[HSE06 hybrid DFT] Cs3Cu3Sb2 (space group R-3m): computed smallest direct band-gap energy Eg,dir = 1.94 eV, mass density = 4.81 g/cm3, energy relative to the most stable decomposition products = 5 meV atom⁻¹
[HSE06 hybrid DFT] Ca3Sm2Tc3O12 (space group P-1) (remark: 4f levels left out): computed smallest direct band-gap energy Eg,dir = 1.82 eV
[DFT (PBE)] HfGeO4 (space group I41/amd): computed smallest direct band-gap energy Eg,dir = 4.06 eV
[HSE06 hybrid DFT] LiSrBe3F9 (space group R3): computed smallest direct band-gap energy Eg,dir = 9.63 eV
[HSE06 hybrid DFT] K2Ba2OTe2 (space group I4/mmm): computed smallest direct band-gap energy Eg,dir = 3.27 eV
[r²SCANh] Sr2Ta2O7 (space group Cmcm): computed smallest direct band-gap energy Eg,dir = 4.32 eV, bandgap calculated with spin–orbit coupling (SOC) = 4.28 eV, mass density = 7.03 g/cm3, energy relative to the most stable decomposition products = -12 meV atom⁻¹ [measured: band gap 4.6 eV (powder), band gap 4.6 eV]
[HSE06 hybrid DFT] Ag2PdCl6 (space group P-31m): computed smallest direct band-gap energy Eg,dir = 1.73 eV
[r²SCAN+U] LiTl9Mn3F24 (space group Pmm2): computed smallest direct band-gap energy Eg,dir = 1.68 eV
[HSE06 hybrid DFT] LiMgAlF6 (space group P-31c): computed smallest direct band-gap energy Eg,dir = 10.30 eV
[r²SCAN+D3] (PBr3)(P4O9) (space group R3m): computed smallest direct band-gap energy Eg,dir = 3.75 eV
[HSE06 hybrid DFT] Li5PO (space group C2/m): computed smallest direct band-gap energy Eg,dir = 2.39 eV
[DFT (PBE)] Li4BN5 (space group P4/mmm): computed smallest direct band-gap energy Eg,dir = 3.16 eV
[r2SCAN meta-GGA] TlThF5 (space group C2/m): computed smallest direct band-gap energy Eg,dir = 5.42 eV
[r²SCAN+U+rVV10] OsMoBr6 (space group Pmm2): computed smallest direct band-gap energy Eg,dir = 0.59 eV
[HSE06 hybrid DFT] KBeF3 (space group P21): computed smallest direct band-gap energy Eg,dir = 9.75 eV
[HSE06 hybrid DFT] InHTe (space group P213): computed smallest direct band-gap energy Eg,dir = 3.38 eV